In experiments on SnZn5La2 (Cmcm), the volume is 21.76 Å³/atom (200 K, diffraction). We ran r2SCAN on SnZn5La2 (Cmcm, No. 63) and found that its volume is 21.6 Å³ per atom.

We ran r2SCAN on Cu7GaAl4 (P-1) and found that its volume is 12.7 Å³ per atom.

When GaZn2CuTe4 (I-4, No. 82) is calculated with r2SCAN, the volume is 27.9 Å³ per atom.

When Sc2Ge (Pnma, No. 62) is calculated with r2SCAN, the volume is 20.1 Å³ per atom.

We ran r2SCAN+rVV10 on AlGaAg2S4 (I-4, No. 82) and found that its volume is 21.1 Å³ per atom.

We ran r2SCAN+D4 on BiSb (bismuth antimonide) (R3m, No. 160) and found that its volume is 33.4 Å³ per atom.

When In26CdP26Se (F-43m, No. 216) (non-spin-polarized) is calculated with r2SCAN, the volume is 25.9 Å³ per atom.

We ran r2SCAN on Cu2ThGe2 (C2/m, No. 12) and found that its volume is 17.6 Å³ per atom.

We ran r2SCAN on ZnTi2Si4 (Cmcm, No. 63) and found that its volume is 14.1 Å³ per atom.

When scheelite gadolinium arsenate is calculated with r2SCAN, the volume is 12.1 Å³ per atom.

We ran r2SCAN on Nb6Li3O11 (P-3m1, No. 164) and found that its volume is 11.6 Å³ per atom.

We ran r2SCAN+rVV10 on NaZnAs (P4/nmm) and found that its volume is 19.9 Å³ per atom.

In the lab, PdSi (Pnma) shows a volume of 14.51 Å³/atom (diffraction). We ran r2SCAN on orthorhombic palladium monosilicide and found that its volume is 14.8 Å³ per atom.

When CdMgSe2 (Pmn2_1, No. 31) is calculated with r2SCAN+rVV10, the volume is 27.2 Å³ per atom.

We ran B3LYP on Ba7ScW8O32 (I-4) and found that its volume is 16.9 Å³ per atom.

We ran r2SCAN on Hf36AlSn18P17 (P-3m1) and found that its volume is 20.6 Å³ per atom.